Task: estimate the rev-vdW-DF2 result for Cs2Se (space group Fm-3m).
Answer: cell volume per atom 48.8 Å^3/atom

Q: What does PBE give for OsBe (space group Pm-3m)?
A: The cell volume per atom is 11.0 Å^3/atom.

Q: What does r2SCAN+rVV10 give for Cu3KO4 (space group P4/mmm)?
A: The E_f is -0.94 eV atom⁻¹.

Q: What does PBE give for B20 manganese monogermanide?
A: The maximum local magnetic moment is 2.11 μ_B, the volume magnetization μ_0M is 0.87 T, the magnitude of the spin polarisation of the Fermi-level density of states is 45 % and the E(lowest non-FM order) − E(FM) is 51 meV per magnetic atom.
Experiment gives it an ordered moment of 1.81 μB (B20, for Mn, neutron powder diffraction) and a saturation moment per atom of 1 μB (cubic B20 (FeSi type), ceramic, high-field magnetisation).

Q: What does r2SCAN+U give for KFe2O3 (space group P21/m)?
A: The cell volume per atom is 11.9 Å^3/atom.

Q: What does PBE give for PbI2 (lead iodide) (space group I4/mmm)?
A: The calculated band gap is 1.44 eV.
Experimentally, PbI2 (P-3m1) has a band gap of 2.34 eV (298 K).

Q: What does r2SCAN+U give for CrBe2LiO4 (space group P3m1)?
A: The E_f is -2.65 eV atom⁻¹.

Task: estimate the PBE result for beta-NiZrH (space group Cmcm).
Answer: magnetic moment per atom 0.00 μB/atom

Task: estimate the r2SCAN+rVV10 result for Cs2KAs (space group P4/nmm).
Answer: magnetic moment per atom 0.00 μB/atom

Task: estimate the r2SCAN result for Mn3Li2Na5Se10 (space group C2/m).
Answer: cell volume per atom 21.1 Å^3/atom

Q: What does r2SCAN+rVV10 give for Ca2SrP2 (space group P-3m1)?
A: The cell volume per atom is 28.3 Å^3/atom.

Q: What does PBE give for beta-WB (space group Cmcm)?
A: The shear modulus is 189 GPa and the modulus of elasticity in tension is 480 GPa.
In experiments on WB (Cmcm), the Young's modulus is 608 GPa (β, orthorhombic Bf CrB-type).